[SevenNet-0 (machine-learned potential)] HfTiNbN₃ (space group I4mm), under an applied pressure of 1.5 GPa: lowest optical phonon at the zone centre (negative if imaginary) = 85.72 cm⁻¹
[PBEsol] CrCdInF₆ (space group P312): bulk modulus = 34 GPa
[PBEsol] α-GeTe (space group R3m): calculated band gap = 0.4 eV [experiment: optical gap = 0.5 eV]
[HSE06] BaPdSiGe₂ (space group I4mm), (100)-plane biaxial strain: +3%: lowest optical phonon at the zone centre (negative if imaginary) = 94.29 cm⁻¹
[vdW-DF3-opt2] TaPO₅ (space group P4/nmm), in the unit cell of TaSbO₅: calculated smallest direct gap = 3.076 eV
[PBEsol+D3(BJ)] GaAlAs₂ (space group P3m1): calculated smallest direct gap = 0.846 eV
[GFN1-xTB (tight binding)] Ge₃Si₂ (space group R3̄m), +4.5% equibiaxial strain in (0001), other strain components zero: lowest optical phonon at the zone centre (negative if imaginary) = 45.85 cm⁻¹
[HSE06] SnSe (stannous selenide) (space group P3m1), (0001)-plane biaxial strain: +1.2% (remark: doubtful): calculated smallest direct gap = 1.600 eV [experiment: unstrained SnSe (Pnma): smallest direct gap = 1.3 eV]
[PBEsol] TiTa₂Al₂ (space group P4/mbm): volume = 17 Å³ per atom
[MS-B86bl] HfNi2Ga (space group Fm-3m): density of states within about 0.2 eV of the Fermi level = 0.685 states/eV per atom, mean Fermi velocity = 3.695 10⁵ m/s
[PBEsol] Pb2Zn2STe3 (space group Pm) (remark: without LO-TO splitting): highest zone-center phonon frequency = 260 cm⁻¹
[PBEsol] NaRh₃B (space group P6/mmm): volume = 14 Å³ per atom
[PET-MAD-S 1.6 (machine-learned potential)] HfNb₂Mo₃ (space group Amm2): lowest optical phonon at the zone centre (negative if imaginary) = 101.3 cm⁻¹
[r2SCAN] InAl₄P₅ (space group R3m), under an applied pressure of 3 GPa (remark: without LO-TO splitting): highest zone-center phonon frequency = 493 cm⁻¹
[HSE06] AlSb (aluminium antimonide) (space group P4₂/mnm): volume = 31 Å³ per atom [experiment: AlSb (F-43m): volume = 28.86 Å³/atom (diffraction)]
[PBEsol] CsRbMg₃SiAs₄ (space group P2): hole mass (harmonic mean over directions) = 0.864 m_e, shear modulus (Hill average) = 16.82 GPa, Young's modulus (Hill average) = 41.20 GPa, highest zone-centre vibration of the computed cell = 370.6 cm⁻¹, energy of mixing from Rb2Mg3SiAs4 and Cs2Mg3SiAs4 in the C222 structure = 0.577 meV/atom, Poisson's ratio (Hill average) = 0.225